First-principles data

tetragonal Pt₃Al in I4/mcm | r²SCAN | formation enthalpy -0.73 eV/atom [lab value: Pt3Al (P4/mbm): formation enthalpy -280 kJ/mol (quoted from the de Boer 1988 and Pretorius 1991 compilations)]
tetragonal Ag₄Pd₄Ge in I4/mmm | HSE06 | formation enthalpy -0.16 eV/atom